First-principles data

cubic F₃MgNa (Pm-3m) | SevenNet-l3i5 (machine-learned potential) | cell volume per atom 12.4 Å3/atom; vs lab value: F3MgNa (Pnma): volume = 11.21 Å³/atom (200 K, diffraction)
hexagonal As₂V (P6₂22) | revTPSS | cell volume per atom 15.0 Å3/atom
trigonal PtSe₈SnV₂ (P3m1), +1% biaxial strain in the (0001) plane | rev-vdW-DF2 | cell volume per atom 22.3 Å3/atom
rhombohedral CuW (R-3m) | SevenNet-l3i5 (machine-learned potential) | cell volume per atom 14.5 Å3/atom
Ge2CSe6 (C222) | SevenNet-0 (machine-learned potential) | cell volume per atom 33.8 Å3/atom
C40 NbSi₂ | MACE-MPA-0 (machine-learned potential) | cell volume per atom 14.7 Å3/atom; vs lab value: volume = 14.60 Å³/atom (diffraction)
tetragonal CaO₆Ru₂Sr (P4/mmm), at 4 GPa | DFT (PBEsol) | cell volume per atom 11.5 Å3/atom
orthorhombic MoSi₄Ti₂V (Pmm2) | DFT (PBE) | cell volume per atom 14.5 Å3/atom